HSEsol predicts that the (100) surface of Mg3SSe2 [Immm] (7.6 Å film) has a computed minimum vertical band gap of 2.362 eV. HSE06 gives the (110) surface of Sr2OTe [Cmcm] (16.2 Å film) a computed minimum vertical band gap of 2.424 eV. PBE0@PBE gives WMoS3Se [Pm, no. 6] a computed minimum vertical band gap of 2.707 eV. HSE06 gives the (10-10) surface of CaPb2Te3 [P-3m1] (11.8 Å film) a computed minimum vertical band gap of 1.419 eV. rMS-RPBEl predicts that MgBiS2Br [C2/m, no. 12] has a computed minimum vertical band gap of 2.573 eV. r2SCAN predicts that a (100) slab of AuAsO3 [C2/m, no. 12] (7.3 Å film) has a computed minimum vertical band gap of 0.297 eV. LDA predicts that the (110) surface of CaSiN2 [I-42d] (5.5 Å film) has a computed minimum vertical band gap of 2.644 eV. When bulk CaSiN2 (Pbca) is measured, the optical gap is 4.5 eV (at an unstated temperature, by diffuse reflectance). sX-LDA gives the (11-20) surface of AcTlSe2 [R-3m] (9.0 Å film) a computed minimum vertical band gap of 2.098 eV.